Calculated properties

When tetragonal ordered Zr0.5Ti0.5Se2 in I-4m2 (uniaxial strain ε = +1.5% along [100]) is calculated with PET-MAD-S 1.6 (machine-learned potential), the volume is 24.5 A^3/atom. In experiments on unstrained Zr0.5Ti0.5Se2 (P2/m), the volume is 23.13 Å³/atom (diffraction).

When a sheet of BO2N (+0.5% uniaxial strain in its plane, at right angles to a shortest lattice vector) is calculated with rev-vdW-DF2 (remark: doubtful), the electron affinity is 7.42 eV.